DFT results

Compound	Space group	System	experiment	Method	Remark	Result
Ta2NbPS10	Pmm2, No. 25	-	-	DFT-PBEsol	-	density of electronic states g(E) within roughly 0.4 eV on either side of the Fermi level 0.428 states/eV per atom
ScYAlN3	P3m1, No. 156	-	-	DFT (LDA)	doubtful: the gap is so narrow that the bands may be inverted	conduction-band effective mass 0.28 m_e
Na2Mg2CS	P4mm, No. 99	-	-	DFT-PBEsol	-	harmonic mean of the directional hole effective masses 0.927 m_e
ordered Na0.5Li0.5Te	P6_3/mmc, No. 194	-	-	DFT-r2SCAN	-	theoretical electronic band gap 0.35 eV
Ca4GeN4	P2_1/c, No. 14	under biaxial strain of -1.5% in the (010) plane	-	PET-OMat-S (machine-learned potential)	-	mean atomic volume 15.4 Å³/atom
Mg	Fm-3m	-	Mg (P63/mmc): volume = 23.79 Å³/atom (diffraction)	DFT-PBE	-	mean atomic volume 23.0 Å³/atom
ordered Sc0.5Ga0.5N	P3m1, No. 156	fixed InGaN2 cell	-	GW (G0W0 from PBE)	-	theoretical electronic band gap 2.72 eV
Ba2HfVO6	P4/mmm, No. 123	-	-	DFT-PBE	-	ρ_calc 7.338 g/cm³; nearest-neighbor distance averaged over all atoms 2.175 Å; length of lattice vector a 5.753 Å; unit-cell parameter c 4.104 Å; mean distance between the hafnium site and the 6 closest atoms 2.084 Å
TaSiAs	P4/nmm, No. 129	-	a = 3.499, c = 7.857 Å (diffraction)	DFT-PBE	-	ρ_calc 9.626 g/cm³; nearest-neighbor distance averaged over all atoms 2.621 Å; length of lattice vector a 3.515 Å; unit-cell parameter c 7.930 Å; mean distance between the tantalum site and the 9 closest atoms 2.705 Å
ordered Ta0.5Nb0.5S2	P-3m1, No. 164	-	-	r2SCAN+D3(BJ)	-	ρ_calc 5.697 g/cm³; nearest-neighbor distance averaged over all atoms 2.468 Å; length of lattice vector a 3.326 Å; unit-cell parameter c 24.47 Å; mean distance between the niobium site and the 6 closest atoms 2.469 Å
Pt3NiV2Si2	Pm, No. 6	-	-	DFT-PBE	-	mean atomic volume 14.1 Å³/atom
La5YO9	P3m1, No. 156	-	-	MACE-MPA-0+D3(BJ) (machine-learned potential)	-	mean atomic volume 15.7 Å³/atom
GeSiCSn	Pmm2, No. 25	-	-	DFT-PBE	-	formation enthalpy 0.49 eV per atom
ordered TlIn0.5Ga0.5Se2	I-42m, No. 121	+1.5% [001] uniaxial strain	-	HSE06@PBE	-	theoretical electronic band gap 1.21 eV
TiNi austenite	-	-	-	PW91	-	density of electronic states g(E) within roughly 0.2 eV on either side of the Fermi level 1.369 states/eV per atom; average electron speed at the Fermi level 3.417 10⁵ m/s
rutile SnO2	P42/mnm	-	-	DFT-PBEsol	-	wavenumber of the lowest-lying optical phonon at the Brillouin zone centre (negative if imaginary) 103.5 cm-1
D022 ZrAl3	I4/mmm	-	-	SevenNet-l3i5 (machine-learned potential)	-	mean atomic volume 17.7 Å³/atom
AuCuAl4	I422, No. 97	-	-	DFT-PBE	-	theoretical electronic band gap 0.00 eV
MgMnSe2	Cm, No. 8	-	-	DFT-PBE	-	formation enthalpy -0.83 eV per atom
ordered CaBr1.5Cl0.5	Pm, No. 6	-	-	DFT-r2SCAN	-	length of lattice vector a 6.512 Å; b-axis length 4.297 Å; unit-cell parameter c 6.826 Å; ρ_calc 3.091 g/cm³; nearest-neighbor distance averaged over all atoms 2.829 Å; lattice parameter β (conventional cell) 92.03 °
Mn3Ni3Cd2C2	P4mm, No. 99	-	-	PET-OMat-S (machine-learned potential)	-	second-order elastic constant C44 57.43 GPa; Poisson's ratio (Voigt–Reuss–Hill average) 0.294; longitudinal sound speed in the polycrystalline material 5.127 km/s; polycrystalline shear wave velocity 2.770 km/s; θ_D^el 402.7 K
ScLuO3	P3m1	-	-	DFT-PBE	-	mean atomic volume 12.0 Å³/atom
HfV3O8	P-4m2	-	-	DFT-PBE	-	largest single-site spin moment (m_max) 0.949 μ_B
PtCoNi6	P4/mmm, No. 123	-	-	DFT-PBE	-	magnetization M 0.76 μB/atom